DFT results

Formula & Symmetry & Functional & Remark & Heat of formation [eV per atom] & experiment \\
\hline
RbDyCoTe$_{3}$ & Cmcm & DFT-PBE & - & -1.06 & - \\
VMoC & P3m1 & SevenNet-l3i5 (machine-learned potential) & - & -0.30 & - \\
Co$_{2}$Pt$_{3}$PdSi$_{3}$ & Amm2 & DFT-r2SCAN & doubtful: it includes the strain energy of another functional's geometry & -0.46 & - \\
β-CuGaO$_{2}$ & - & r2SCAN+D3(BJ) & doubtful: it includes the strain energy of another functional's geometry & -1.36 & - \\
InGa$_{2}$Al$_{5}$N$_{8}$ & P$\bar{4}$2m & DFT-PBE & - & -0.95 & - \\
CsCl-type CoSi & Pm-3m & revPBE & - & -0.33 & CoSi (P213): formation enthalpy -100.42 kJ/mol, or -0.52039 eV/atom \\
Ti$_{4}$SSe$_{4}$Te$_{3}$ & Pm & rVV10 & - & -0.85 & - \\
Ta3Mg & Pm-3n & DFT-r2SCAN & - & 0.34 & - \\
CsGeBrI2 & Pmm2 & PET-MAD-S 1.6 (machine-learned potential) & - & -1.17 & - \\
BaAg$_{2}$S$_{2}$ & P$\bar{3}$m1 & DFT-r2SCAN & - & -1.03 & - \\
Cr2TlB2 & Pnnm & DFT-PBE & - & 0.32 & - \\
HfW$_{2}$Si$_{6}$ & C2/m & DFT (LDA) & doubtful: it includes the strain energy of another functional's geometry & -0.43 & - \\
AlB2-type NbB$_{2}$ & - & DFT-PBEsol & - & -0.79 & formation enthalpy -247 kJ/mol (298 K, oxygen bomb calorimetry) \\
Hf$_{3}$Ge$_{3}$N$_{8}$ & R$\bar{3}$m & PET-OMAD-S (machine-learned potential) & - & -0.84 & - \\
Mg3O2Se & P-3m1 & LAK & - & -2.07 & - \\
perovskite-type Mn$_{4}$C & - & DFT-PBEsol & doubtful: it includes the strain energy of another functional's geometry & -0.01 & - \\
ordered Hf$_{0.2}$Ti$_{0.8}$N & R$\bar{3}$m & AM05 & doubtful: it includes the strain energy of another functional's geometry & -2.04 & - \\
W$_{2}$Ta & I4/mmm & SevenNet-0 (machine-learned potential) & - & -0.23 & - \\
InPb$_{2}$VO$_{6}$ & Amm2 & DFT (LDA) & - & -1.99 & - \\
ZrHfMo2Si4 & Pmm2 & RPBE & doubtful: it includes the strain energy of another functional's geometry & -0.32 & - \\
In$_{4}$Sb$_{3}$Bi & Cm & LAK & doubtful: it includes the strain energy of another functional's geometry & -0.24 & - \\
cubic PbTiO$_{3}$ & - & rSCAN & - & -2.51 & PbTiO3 (macedonite, P4mm): formation enthalpy -1198.7 kJ/mol (298.15 K) \\
Lu3Si2F & P-4m2 & PET-MAD-S 1.6 (machine-learned potential) & doubtful: it relaxed to a cell whose proportions differ from the given one's by over 8% & -1.14 & - \\
MnCoPdFe & P4mm & MACE-MPA-0 (machine-learned potential) & - & 0.03 & - \\
Li$_{2}$ScTaRh$_{4}$ & R$\bar{3}$m & PET-OMat-S (machine-learned potential) & - & -0.59 & - \\
ScSnSe$_{2}$I & I$\bar{4}$m2 & MACE-MPA-0 (machine-learned potential) & - & -0.96 & - \\
Ni21In2P6 & Fm-3m & DFT-PBE & - & -0.41 & - \\
P3-NaCoO$_{2}$ & - & DFT-PBE & - & -1.27 & - \\
Ni$_{6}$SbS$_{2}$ & I4mm & optB88-vdW & - & -0.26 & - \\
HfTiSi4N8 & Pm & DFT-PBEsol & - & -1.18 & - \\
Ga3AlN3As & P3m1 & DFT-PBE & doubtful: it includes the strain energy of another functional's geometry & -0.47 & - \\
TiV$_{2}$ & Fd$\bar{3}$m & TPSS & - & 0.10 & - \\